Task: estimate the r2SCAN-L result for N in P1̄ (remark: doubtful).
Answer: directionally averaged hole effective mass (harmonic mean) 5.682 m_0

Q: What does PBEsol give for CrPd₂Ag in P4/mmm?
A: The net magnetization is 0.85 μ_B/atom.

Q: What does PET-OMat-S (machine-learned potential) give for CoSn₂ in Fddd?
A: The volume per atom is 18.7 A^3/atom.
In experiments on CoSn2 (I4/mcm), the volume is 18.42 Å³/atom (diffraction).

Q: What does HSE06 give for Ca2IrZnO6 in C2/m?
A: The calculated electronic band gap is 1.35 eV.

Q: What does HSE06 give for Ge2Nb2O7 in C2/m?
A: The calculated electronic band gap is 2.99 eV.

Task: estimate the SCAN result for cubic BaNbO₃ (at p = 12 GPa).
Answer: volume per atom 13.2 A^3/atom
Experimentally, BaNbO3 (Pm-3m) at ambient pressure has a volume of 13.18 Å³/atom (diffraction).

Task: estimate the WC result for Nb2GeAs3 in P-4m2.
Answer: near-Fermi-level density of states (DOS, window half-width ≈ 0.2 eV) 0.285 states/eV per atom

Q: What does HSEsol give for Al₆Te₂Se₃S in P3m1 (biaxial ε_∥ = +2%, (0001) plane)?
A: The calculated electronic band gap is 1.65 eV.

Q: What does r2SCAN give for CoPd₂Cu₃Sn₆ in P3m1?
A: The E_f is -0.13 eV/atom.

Q: What does AFQMC give for CsCl-type SrS?
A: The volume per atom is 23.8 A^3/atom.
When SrS (Fm-3m) is measured, the volume is 27.14 Å³/atom (diffraction).

Q: What does r2SCAN give for Ag₃SiTe₄ in Pmn2₁?
A: The near-Fermi-level density of states (DOS, window half-width ≈ 0.4 eV) is 0.524 states/eV per atom.

Task: estimate the SOGGA result for Ta₂Pd in I4/mcm (at the lattice parameters of Ta₂Ni).
Answer: near-Fermi-level density of states (DOS, window half-width ≈ 0.2 eV) 0.893 states/eV per atom

Task: estimate the GW (G₀W₀@HSE06) result for W₃MoO₁₂ in I4mm (at p = 3 GPa).
Answer: calculated minimum direct band gap 1.458 eV

Q: What does mBEEF give for Fe₈P₂Sb₅As in Cm?
A: The net magnetization is 0.58 μ_B/atom.

Task: estimate the PBEsol result for BiCN₂F in Cmcm.
Answer: static k value 120.8

Task: estimate the rev-vdW-DF2 result for SnZrBr₆ in C2/m (remark: without LO-TO splitting).
Answer: highest Γ-point phonon frequency 215 cm-1

Task: estimate the WC result for TiNb₆Pb in Amm2.
Answer: calculated electronic band gap 0.00 eV

Q: What does MACE-MPA-0 (machine-learned potential) give for Pt₅Ni₇ in C222?
A: The G_VRH is 81.91 GPa, the Hill Young's modulus E_H is 218.5 GPa, the energy difference ΔE with respect to the P2 phase is 16.89 meV/atom, the ν (Hill average) is 0.334, the longitudinal sound velocity v_l (polycrystalline) is 4.750 km s⁻¹ and the shear sound speed (polycrystalline) is 2.373 km s⁻¹.

Task: estimate the HSE06 result for Sr3IrO6 in Fm-3m (remark: doubtful: it includes the strain energy of another functional's geometry).
Answer: E_f -1.97 eV/atom

Task: estimate the r2SCAN+D3(BJ) result for ZnAs₂F₁₂ in P1̄ (at p = 6 GPa) (remark: doubtful).
Answer: directionally averaged hole effective mass (harmonic mean) 3.560 m_0

Q: What does MACE-MPA-0 (machine-learned potential) give for WMn₂ in Fd3̄m?
A: The volume per atom is 12.6 A^3/atom.

Q: What does MACE-MPA-0 (machine-learned potential) give for antifluorite K2ReCl6 in Fm-3m (remark: not the ground state)?
A: The volume per atom is 29.1 A^3/atom.
As measured, K2ReCl6 (Fm-3m) has a volume of 26.64 Å³/atom (diffraction).

Task: estimate the r2SCAN+D3(BJ) result for C₁₈H₁₀F₂N₂O₄ in P1̄ (at p = 3 GPa).
Answer: volume per atom 8.7 A^3/atom
Experiment gives C18H10F2N2O4 (P-1) at ambient pressure a volume of 10.92 Å³/atom (293 K, diffraction).

Q: What does LDA give for PdIn₂ in Fm3̄m?
A: The near-Fermi-level density of states (DOS, window half-width ≈ 0.2 eV) is 0.385 states/eV per atom and the average Fermi velocity is 11.34 10⁵ m/s.

Task: estimate the LDA result for Na₂GeMoN₄ in I4̄ (remark: doubtful: it includes the strain energy of another functional's geometry).
Answer: E_f -0.56 eV/atom

Task: estimate the MACE-MPA-0 (machine-learned potential) result for Ba₃SrTi₄O₁₀ in I4/mmm.
Answer: volume per atom 14.7 A^3/atom

Task: estimate the HSEsol result for RbTaBr6 in R-3m (on the lattice of RbTaCl6).
Answer: calculated electronic band gap 2.41 eV

Q: What does PBEsol give for Hf₄MoIr₃ in I4/mmm?
A: The minimum optical phonon frequency ω_min at the Γ point (imaginary modes negative) is 85.24 cm-1.

Q: What does HSE06 give for Ca₂CoPt₃ in R3̄m (remark: not the ground state)?
A: The near-Fermi-level density of states (DOS, window half-width ≈ 0.2 eV) is 0.373 states/eV per atom, the spin polarization P close to the Fermi level is 7.73 % and the largest single-site spin moment (m_max) is 2.022 Bohr magnetons.

Task: estimate the r2SCAN result for a nanosheet of ZrO₂.
Answer: conduction band minimum below the vacuum level 3.22 eV

Q: What does OFR2 give for ZrTi2Si2 in P4/mbm (-3% uniaxial strain along [001])?
A: The calculated electronic band gap is 0.00 eV.

Task: estimate the rev-vdW-DF2 result for HfZrI4Cl2 in C2 (+2% biaxial strain in the (001) plane) (remark: doubtful).
Answer: near-Fermi-level density of states (DOS, window half-width ≈ 0.2 eV) 0.517 states/eV per atom